Benchmark for NaCdVO4 (Cmcm)

Volume
- calculated, DFT-PBE: 13.9 Å³/atom
- calculated, PBE+U: 14.11 Å³/atom
- calculated, DFT (r2SCAN): 13.36 Å³/atom
- calculated, the RPA on the volume (on PBEsol's orbitals): 13.5 Å³/atom
- measured: 13.19 Å³/atom (diffraction)